Gd2NBi [P4/nmm]
functional: PBEsol
vt (polycrystal): 1.863 km s⁻¹
Debye temperature derived from elastic moduli: 216.9 K

Sc2Bi2Sb2S9 [Cm, #8]
functional: optB88-vdW
remark: doubtful: it includes the strain energy of another functional's geometry
E_f: -1.11 eV/atom

Fe3CoPdMn [P3m1], at 10 GPa
functional: r²SCAN
average volume per atom: 12.0 Å3/atom

SnSeO5 [C2/c, #15], pressure: 6 GPa
functional: r²SCAN
computed energy band gap: 2.67 eV

CuCoP2O7 [C2, #5], pressure: 16 GPa
functional: HSE06
remark: doubtful
net spin moment: 0.36 Bohr magnetons per atom

RbF [Fm-3m], on the lattice of CsF
functional: LDA
remark: doubtful
hole conductivity effective mass (directional harmonic mean): 3.207 m0

zinc-blende InP [F-43m], +6.75% shear strain between [001] and [110]
functional: optB86b-vdW
computed Eg (direct): 0.234 eV
measured: unstrained InP (F-43m): band gap = 1.35 eV (300 K)

Cs2TlCrF6 [Fm-3m, #225]
functional: MS-B86bl
average volume per atom: 20.9 Å3/atom

Pt5CuSi [P4/mmm]
functional: PBEsol
remark: without LO-TO splitting
highest phonon wavenumber at q = 0 (without LO–TO splitting): 391 cm⁻¹

TiAg [Pm-3m, #221]
functional: rev-vdW-DF2
average volume per atom: 17.2 Å3/atom
measured: TiAg (P4/mmm): volume = 17.17 Å³/atom (diffraction)

Ca2RuCoSn4 [Amm2, #38], +1.5% biaxial strain parallel to (001)
functional: LDA
remark: doubtful
N(E) within ~0.2 eV of EF: 0.541 states/eV per atom

RhCuSn3 [I4mm, #107]
functional: PET-OMat-S (machine-learned potential)
E_f: -0.09 eV/atom

Cd3Zn3S2Se4 [Cm, #8]
functional: PBEsol
average volume per atom: 24.1 Å3/atom

Cd2Be3Te5 [I-4m2, #119]
functional: HSE06
E_f: -0.47 eV/atom

ScAgCu2F8 [I-4, #82], +3.6% biaxial strain parallel to (001)
functional: PBE0
largest atomic spin magnetic moment: 0.847 μ_B

UNi5Si3 [P4/mmm, #123]
functional: PET-OMat-S (machine-learned potential)
remark: without LO-TO splitting
highest phonon wavenumber at q = 0 (without LO–TO splitting): 424 cm⁻¹

AuIn2 [Fm-3m]
functional: PBEsol
lowest optical-branch frequency at the BZ center (negative for an imaginary mode): 117.2 cm⁻¹

InSe (indium(II) selenide) [I4/mmm, #139]
functional: MS0
N(E) within ~0.2 eV of EF: 0.086 states/eV per atom

wolframite-type gallium orthoniobate
functional: PBEsol
Debye temperature derived from elastic moduli: 554.8 K

Sr8Ir4CoPd3 [R3m]
functional: HSE06
computed energy band gap: 0.00 eV

In2CuSn [Fm-3m, #225], pressure: 4 GPa
functional: HSE06
N(E) within ~0.2 eV of EF: 0.452 states/eV per atom

InAl4As4Sb [I-4m2, #119], pressure: 8 GPa
functional: PBEsol
E_onset (α = 10 μm⁻¹): 2.510 eV
589 nm reflectivity: 34.94 %
refractive index n (λ = 589 nm): 3.886
optical extinction coefficient at a wavelength of 589 nm: 0.141
refractive index n (λ = 193 nm): 1.095

FeSO4 [C2/c]
functional: PBEsol
average volume per atom: 14.3 Å3/atom
measured: FeSO4 (Pnma): volume = 11.81 Å³/atom (293 K, diffraction)

OsCl4 [Cmmm], +1% biaxial strain in the (001) plane
functional: BEEF-vdW
largest atomic spin magnetic moment: 1.364 μ_B
E_strained − E_unstrained: -0.007 meV/atom
half-trace of the in-plane stress tensor (compression negative): 0.249 GPa